{"formula": "trigonal Cd₂Al₂S₄Se", "sg": "P3̄m1", "xc": "HSE06+D3(BJ)", "remark": "doubtful: it includes the strain energy of another functional's geometry", "formation energy [eV/atom]": -0.97}
{"formula": "trigonal ordered Hf₀.₇₅Zr₀.₂₅S₁.₇₅Se₀.₂₅", "sg": "P3m1", "xc": "PET-OMat-S+D3(BJ) (machine-learned potential)", "formation energy [eV/atom]": -1.65}
{"formula": "La2Sb", "sg": "I4/mmm", "expt.": "formation enthalpy = -293.8 kJ/mol, or -1.015 eV/atom (300 K, direct-reaction isoperibol calorimetry)", "xc": "revTPSS", "formation energy [eV/atom]": -0.97}
{"formula": "2H-tantalum ditelluride", "sg": "P6₃/mmc", "xc": "rVV10", "formation energy [eV/atom]": -0.24}
{"formula": "TiCr2AlC2", "sg": "P63/mmc", "xc": "r2SCAN+rVV10", "formation energy [eV/atom]": -0.46}
{"formula": "Co2InAg3Cu4", "sg": "Amm2", "xc": "WC", "remark": "doubtful: it includes the strain energy of another functional's geometry", "formation energy [eV/atom]": 0.17}
{"formula": "trigonal MoW₂Se₃Te₃", "sg": "P3m1", "xc": "rev-vdW-DF2", "formation energy [eV/atom]": -0.14}
{"formula": "Cr3Si-type Nb₃Pt", "xc": "optPBE-vdW", "formation energy [eV/atom]": -0.41}
{"formula": "monoclinic Ta₂Hf₅", "sg": "C2/m", "xc": "r²SCAN", "formation energy [eV/atom]": 0.13}
{"formula": "orthorhombic Pd₅RhCo₁₀", "sg": "C222", "xc": "r²SCAN", "remark": "doubtful: it includes the strain energy of another functional's geometry", "formation energy [eV/atom]": 0.03}
{"formula": "monoclinic C₇H₇NO₂S₄", "sg": "P2₁/c", "xc": "rMS-RPBEl", "remark": "doubtful: it includes the strain energy of another functional's geometry", "formation energy [eV/atom]": -0.10}
{"formula": "monoclinic ordered AuInTe₀.₂₅Se₁.₇₅", "sg": "Pm", "xc": "SevenNet-l3i5 (machine-learned potential)", "formation energy [eV/atom]": -0.37}
{"formula": "Ta5Bi", "sg": "Cmmm", "xc": "BEEF-vdW", "remark": "doubtful: it includes the strain energy of another functional's geometry", "formation energy [eV/atom]": 0.21}
{"formula": "cubic K₂TiPoO₆", "sg": "Fm3̄m", "xc": "HSE", "formation energy [eV/atom]": -1.74}
{"formula": "LaNiCuSi2", "sg": "P4/nmm", "xc": "MS-PBEl", "remark": "doubtful: it includes the strain energy of another functional's geometry", "formation energy [eV/atom]": -0.65}
{"formula": "tetragonal Mn₂FeIr₂CoAl₂", "sg": "P4̄m2", "xc": "TM", "remark": "doubtful: it includes the strain energy of another functional's geometry", "formation energy [eV/atom]": -0.45}
{"formula": "Hf6CoS2", "sg": "P-62m", "xc": "r²SCAN", "formation energy [eV/atom]": -0.72}
{"formula": "orthorhombic Hf₃Ga₅", "sg": "Pmmm", "xc": "LDA", "remark": "doubtful: it includes the strain energy of another functional's geometry", "formation energy [eV/atom]": -0.49}
{"formula": "C6H10Cl4N4Pt", "sg": "P-1", "xc": "optB88-vdW", "remark": "doubtful: it includes the strain energy of another functional's geometry", "formation energy [eV/atom]": -0.26}
{"formula": "trigonal Hf₂TiW₃C₂", "sg": "P3m1", "xc": "LDA", "remark": "doubtful: it includes the strain energy of another functional's geometry", "formation energy [eV/atom]": -0.14}
{"formula": "NbWIr6", "sg": "P-3m1", "xc": "r²SCAN", "remark": "doubtful: it includes the strain energy of another functional's geometry", "formation energy [eV/atom]": -0.53}
{"formula": "monoclinic vanadium(III) chloride (VCl₃)", "sg": "C2/m", "expt.": "VCl3 (R-3): formation enthalpy = -573 kJ/mol (298 K)", "xc": "MS2", "remark": "doubtful: it includes the strain energy of another functional's geometry", "formation energy [eV/atom]": -1.50}
{"formula": "Sn5S4Se6", "sg": "C2/m", "xc": "TPSS", "remark": "doubtful: it includes the strain energy of another functional's geometry", "formation energy [eV/atom]": -0.40}
{"formula": "tetragonal Ag₅F₄I", "sg": "I4/m", "xc": "HSE", "remark": "doubtful: it includes the strain energy of another functional's geometry", "formation energy [eV/atom]": -0.95}
{"formula": "monoclinic BaBi₂", "sg": "P2₁/m", "xc": "BEEF-vdW", "formation energy [eV/atom]": -0.66}
{"formula": "La3B2C2As2", "sg": "C2/m", "xc": "AM05", "formation energy [eV/atom]": -0.43}
{"formula": "cubic MgMo₅S₈", "sg": "F4̄3m", "xc": "r²SCAN", "formation energy [eV/atom]": -0.76}
{"formula": "tetragonal TaPt₂Al₅", "sg": "I4/mmm", "xc": "r²SCAN", "formation energy [eV/atom]": -0.64}
{"formula": "trigonal Ti₄FeAl₂O", "sg": "P3̄m1", "xc": "r²SCAN", "remark": "doubtful", "formation energy [eV/atom]": -0.86}
{"formula": "rhombohedral ordered Cd₀.₆Zn₀.₄S₀.₂Se₀.₈", "sg": "R3m", "xc": "GGA-PBEsol", "formation energy [eV/atom]": -0.59}
{"formula": "InB3N2As2", "sg": "Pmm2", "xc": "LAK", "remark": "doubtful: it includes the strain energy of another functional's geometry", "formation energy [eV/atom]": 0.27}
{"formula": "tetragonal Co₃N₂", "sg": "I4/mmm", "xc": "RPA@PBEsol", "remark": "doubtful: it includes the strain energy of another functional's geometry", "formation energy [eV/atom]": 0.40}